Simulation summary

LDA gives BaPdSiGe2 [I4mm] (+2% biaxial strain in the (100) plane) a mean density of states in a window of roughly ±0.2 eV centred on EF of 0.364 states/eV per atom, an elastic strain energy of 6.789 meV per atom and a mean biaxial stress (tension positive) of 2.640 GPa. HSE06 gives ZrTaNb2N4 [Pmm2] (remark: doubtful: it includes the strain energy of another functional's geometry) a formation energy per atom of -1.36 eV per atom. PBEsol gives L12 zirconium trialuminide (using the ZrPt3 cell parameters) a mean density of states in a window of roughly ±0.2 eV centred on EF of 0.434 states/eV per atom and a mean Fermi velocity ⟨vF⟩ of 7.383 10⁵ m/s. r2SCAN predicts that AgCuCdGeS4 [I-4, #82] has a D_calc of 4.726 g/cm^3, an average distance from each atom to its closest neighbor of 2.328 Å, a unit-cell parameter a of 5.611 Å, a c-axis lattice parameter of 10.82 Å and a mean separation ⟨d⟩ between sulfur and its 4 closest neighbors of 2.409 Å. SCAN gives ordered NaBr0.5Cl0.5 [P4/mmm, #123] (remark: doubtful: it includes the strain energy of another functional's geometry) a formation energy referenced to the Fm-3m phases of NaBr and NaCl of 13.25 meV per atom. MACE-MPA-0 (machine-learned potential) gives Ti2AlN MAX phase (+2% strain applied along the [1-100] axis) (remark: without LO-TO splitting) a highest-frequency Γ mode without LO–TO splitting of 510 cm⁻¹. r2SCAN+D3(BJ) gives NbMoSe3Te [P3m1, #156] ((0001) biaxial strain, ε = -1%) a volume per atom of 22.0 A^3/atom. r2SCAN predicts that SrCaYAgSe4 [P2/m, #10] (+1.6% biaxial (001) strain at constant perpendicular cell length) has an ε∞ (isotropic average) of 6.012 and an orientationally averaged refractive index in the long-wavelength limit of 2.452. optB88-vdW predicts that Mg5Pd [P4/mmm, #123] (remark: doubtful: it relaxed to a cell whose proportions differ from the given one's by over 8%) has a mean density of states in a window of roughly ±0.2 eV centred on EF of 0.307 states/eV per atom. PBEsol gives SrLaAuGa [F-43m] (remark: without LO-TO splitting) a highest-frequency Γ mode without LO–TO splitting of 133 cm⁻¹. r2SCAN gives TaZrVN3 [P-6] (on the lattice of TaNbVN3) a resistivity ρ at 300 K of 49.4 uOhm cm. DSH predicts that β-NbNO (+1.5% biaxial (010) strain at constant perpendicular cell length) has a calculated minimum direct band gap of 3.201 eV. As measured, NbNO (P21/c) has an optical gap of 2.1 eV (at an unstated temperature, on a film). PET-MAD-S 1.6 (machine-learned potential) predicts that NaMg4As3 [R-3m, #166] has a volume per atom of 23.0 A^3/atom. HSE06 predicts that La2NiSb [Amm2, #38] (using the Sc2NiSb cell parameters) has a mean density of states in a window of roughly ±0.2 eV centred on EF of 0.552 states/eV per atom and a mean Fermi velocity ⟨vF⟩ of 4.514 10⁵ m/s. PBEsol gives Mg4BiPN6 [Cm, #8] a calculated energy gap of 1.21 eV. rev-vdW-DF2 gives bismuth sulfide bromide [P63mc, #186] a lowest optical-branch frequency at the BZ center (negative for an imaginary mode) of 17.93 cm⁻¹.